- zinc-blende GeSn: PET-MAD-S 1.6 (machine-learned potential) volume per atom 29 Å³ per atom
- cadmoselite (CdSe): r²SCAN+SOC volume per atom 29 Å³ per atom; vs expt.: volume = 28.05 Å³/atom (diffraction)
- arsenolite (As2O3): rev-vdW-DF2 volume per atom 16 Å³ per atom; vs expt.: volume = 16.98 Å³/atom (diffraction)
- Co4Fe5Ni3Pt2 [P4mm]: EAM (force field) volume per atom 11 Å³ per atom
- Ga2AlP3 [I-4m2], +1% biaxial strain in the (110) plane: PBEsol volume per atom 20 Å³ per atom
- Pb2SeSnTe2 [Cm], (100) in-plane biaxial strain of -0.75%: PBEsol volume per atom 31 Å³ per atom
- O4SiSn [C2], uniaxial strain ∥ [001]: +3%: MACE-MPA-0 (machine-learned potential) volume per atom 19 Å³ per atom
- GaInP2 [P3m1], at a pressure of 6 GPa: PET-MAD-S 1.6 (machine-learned potential) volume per atom 21 Å³ per atom